Calculated properties

Be$_{2}$Sb$_{2}$O$_{7}$ (P-1) | GGA-PBEsol | energy of formation: -1.88 eV per atom
Sr3ZrO5 (C2) | r²SCAN | volume: 16.1 Å³ per atom
PtIn$_{2}$GeS$_{5}$ (P-1) | r2SCAN+rVV10 | density: 5.73 g/cm³ | energy above competing phases: 35 meV/atom | cohesive energy: 4.07 eV/atom
CoMnF6 (P2/c) | r2SCAN+U | density: 3.89 g/cm³ | energy above competing phases: 42 meV/atom
Cu4GeO4 (C2/m) | r²SCAN | volume: 11.2 Å³ per atom
Y$_{2}$IrO$_{5}$ (C2/c) | r²SCAN | calculated least direct gap: 0.27 eV
Sc$_{4}$MnRuIn$_{2}$ (P4/mmm) | r²SCAN | shear modulus: 36 GPa | Young's modulus: 95 GPa
CdO (P63/mmc) | r2SCAN+rVV10 | net moment: 0.00 μB per atom
Cu5(BO3)Se (C2/m) | r2SCAN+rVV10 | volume: 13.8 Å³ per atom
SrRu$_{2}$S$_{5}$ (P-1) | r²SCAN | volume: 18.0 Å³ per atom
K$_{2}$ReCl$_{2}$F$_{4}$ (P2$_{1}$) | r²SCAN | largest atomic moment: 1.42 μB | magnetisation: 0.00 T | lead of parallel spins over the best other order: -1 meV per magnetic atom
Pt$_{2}$MoO$_{7}$ (C2) | HSE | calculated least direct gap: 1.22 eV
Sr$_{4}$FeCu$_{2}$ZnGe$_{4}$ (P3m1) | r²SCAN | energy above competing phases: 68 meV/atom | states at Fermi level: 0.31 per eV per atom
K3(TeO3)I (P3), (0001) surface | r²SCAN (remark: perhaps lowered by a distortion) | surface energy: 0.15 J/m²
Ni$_{2}$NbO$_{5}$ (Cc) | r2SCAN+U | energy of formation: -1.88 eV per atom
cubic perovskite sodium antimonate, (100) face | r²SCAN (remark: may be polar) | surface energy: 1.38 J/m²
NiGa$_{2}$ZrN$_{4}$ (R-3m) | r²SCAN | calculated band gap: 0.89 eV
LiO$_{3}$ (lithium ozonide) (P4$_{2}$nm) | r2SCAN+rVV10 | largest atomic moment: 0.29 μB | magnetisation: 0.00 T | lead of parallel spins over the best other order: -4 meV per magnetic atom
CrVO$_{4}$ (chromium vanadate) (Cmm2) | r2SCAN+U | volume: 9.9 Å³ per atom [observed: CrVO4 (Cmcm): volume 11.38 Å³/atom (diffraction)]
Zr$_{3}$Rh$_{2}$In$_{3}$ (P-62m) | r²SCAN | density: 8.54 g/cm³ | energy above competing phases: -27 meV/atom | cohesive energy: 5.09 eV/atom | states at Fermi level: 0.37 per eV per atom
ZrSnS$_{3}$ (Pnma) | r2SCAN+rVV10 | bulk modulus: 33 GPa
MgSe (magnesium selenide) (P-62m) | r²SCAN | density: 3.21 g/cm³ | cohesive energy: 3.29 eV/atom [observed: MgSe (phase not stated): cohesive energy 662 kJ/mol, or 3.43 eV per atom (heats of formation); MgSe (rock salt, Fm-3m): density 4.21 g/cm³]
WB4 (P63/mmc) | r²SCAN | volume: 8.3 Å³ per atom
BaP$_{3}$ (C2/m) | diffusion Monte Carlo on cohesion (with LDA's fixed nodes, against r2SCAN) | correction by diffusion Monte Carlo to the cohesive energy: -0.13 eV per atom
MgB2C2 (Pnnm) | r²SCAN | volume: 9.2 Å³ per atom
Sn(OH)Br (C2/m) | r2SCAN+rVV10 | volume: 18.4 Å³ per atom
monoclinic bismuth manganite (C2/c) | r2SCAN+U | shear modulus: 59 GPa | Young's modulus: 151 GPa
RuSi$_{2}$ (P4/mmm) | r²SCAN | density: 6.10 g/cm³ | cohesive energy: 5.62 eV/atom | states at Fermi level: 0.246 per eV per atom
BeInAl$_{2}$SiN$_{5}$ (P2$_{1}$), (10-2) face | r²SCAN | surface energy: 2.02 J/m²
Sr2ScRuO6 (P2_1/c) | r²SCAN | net moment per magnetic atom with spins free to turn: 0.00 μB
Ti$_{2}$CrSn$_{4}$ (Cccm) | r²SCAN | net moment: 0.00 μB per atom
Ta$_{7}$BiP (Pmmn) | r2SCAN+rVV10 | density: 14.72 g/cm³ | energy above competing phases: 114 meV/atom | cohesive energy: 7.36 eV/atom | states at Fermi level: 0.73 per eV per atom